How well do first-principles methods describe Ca2B2O5 (P212121)?

Volume
- measured: 12.08 Å³/atom (diffraction)
- calculated, r²SCAN: 12 Å³/atom